First-principles data

With DFT-PBEsol, we obtain for the Ta2Al (001) surface [I4_1/amd, No. 141] (12.9 Å slab) a surface formation energy of 2.29 J m-2.
Calculations on Ru substituting for Y (site 1 of 2) in cubic Y2O3 [Ia-3] (1 in 16) with LAK (remark: doubtful: it includes the strain energy of another functional's geometry) yield an energy of substitution of 8.03 eV.
With BEEF-vdW, we obtain for a neutral In-on-Ag antisite (5-fold site) in La2Ag3Zn4In [P-4m2] (30-atom cell) an average DOS within approximately ±0.4 eV of the Fermi level of 0.693 states/eV per atom.
Calculations on vanadium replacing niobium in B-diniobium pentoxide [C2/c, No. 15] (sublattice concentration 1/8) with DFT-PBEsol yield an energy of substitution of 1.60 eV.
With HSEsol+SOC, we obtain for a (100) film of NiAu5 (about 13 Å thick ({100} on the underlying tetragonal axes), with Ag for the outermost Au) (remark: doubtful) a work function φ of 4.43 eV.
Calculations on the (10-10) surface of La3In2Ga [P-3m1] (4.7 Å film) with DFT (r2SCAN) yield an average DOS within approximately ±0.2 eV of the Fermi level of 0.875 states/eV per atom.
With DFT (r2SCAN), we obtain for the YHg3 (0001) surface [P6_3/mmc, No. 194] (9.7 Å slab) a mean nearest-neighbor separation of 3.084 angstrom, a distance between the top and bottom atomic planes of the slab of 7.691 angstrom and a smallest interatomic separation of 3.049 angstrom.
With GAM, we obtain for the (010) surface of In3GaPSb3 [Cm] (11.1 Å film) an ionization energy of 4.65 eV.
Calculations on TaRh [P4/nmm, No. 129] with SevenNet-0 (machine-learned potential) yield a V/N of 16.5 Å^3/atom.
Calculations on ordered PbS0.25Se0.5Te0.25 [P-1, No. 2] with DFT (r2SCAN) yield a length of lattice vector a of 4.396 angstrom, a cell length b of 7.595 angstrom and a c of 7.621 angstrom.
With hybrid DFT (HSE06), we obtain for Co2NiGa3 [P-3m1, No. 164] a magnetization M of 0.40 μ_B/atom.
Calculations on I substituting for Te (site 1 of 2) in Y6ZnTe3S2 [C2/m] (1 in 9) with r2SCAN+SOC (remark: doubtful: it includes the strain energy of another functional's geometry) yield an energy of substitution of 1.03 eV.
With DFT (LDA), we obtain for Mg3Y2Cu2 [Cmmm, No. 65] a heat of formation of -0.17 eV per atom.
With DD-RSH-CAM, we obtain for In_{Ga} in gallium orthotantalate (GaTaO4) [Pbcn, No. 60] (sublattice concentration 1/8) a computed largest gap near E_F of 5.861 eV and a computed HOMO-LUMO gap of 5.861 eV. Experiment gives undoped GaTaO4 (P2/c) a band gap of 4.61 eV (powder, diffuse reflectance).
With LAK, we obtain for HfSn2GeO8 [Cmmm, No. 65] an electron effective mass m* of 0.31 mₑ.
Calculations on a (10-11) slab of divanadium trisulfide (V2S3) [R-3c, No. 167] (9.3 Å slab) with PBEsol+DMFT yield a maximum PM-phase persistent d-shell moment of 1.151 Bohr magnetons, a max. instantaneous d moment of 2.058 Bohr magnetons and an effective mass enhancement of 2.165.
Calculations on WPt2Ge3 [Pmc2_1, No. 26] with PET-OMAD-S (machine-learned potential) yield an incompressibility of 186 GPa.
With r2SCAN+D3(BJ), we obtain for Hf2TaS5Te [Cm, No. 8] a length of lattice vector a of 18.63 angstrom, a cell length b of 3.579 angstrom, a c of 6.185 angstrom, a ρ of 6.651 g/cc, a mean nearest-neighbor separation of 2.533 angstrom and an interaxial angle β in the conventional cell of 91.05 deg.
Calculations on PoGa2Se4 [I4/m, No. 87] with hybrid DFT (HSE06) yield a heat of formation of -0.55 eV per atom.
Calculations on Li substituting for Ag in SrPtAgGa2 [Cmme] (1 in 6) with hybrid DFT (HSE06) yield an average DOS within approximately ±0.4 eV of the Fermi level of 0.461 states/eV per atom.
Calculations on the AuCu2Zn (100) surface [I-4m2, No. 119] (9.4 Å slab) with DFT (r2SCAN) yield a mean nearest-neighbor separation of 2.621 angstrom, a distance between the top and bottom atomic planes of the slab of 7.560 angstrom and a smallest interatomic separation of 2.586 angstrom.
Calculations on Pb_{In} (site 5 of 6) in Au5In6Sb4 [P1, No. 1] (sublattice concentration 1/12) with DFT (r2SCAN) yield an average DOS within approximately ±0.4 eV of the Fermi level of 0.356 states/eV per atom.
Calculations on the Y2ScIn2 (100) surface [P4/mbm, No. 127] (3.9 Å slab) with hybrid DFT (HSE06) yield a computed band gap of 0.00 eV.
With DFT-PBEsol, we obtain for the (11-20) surface of CaAlSiH [P3m1] (10.3 Å film) an ionization energy of 4.28 eV.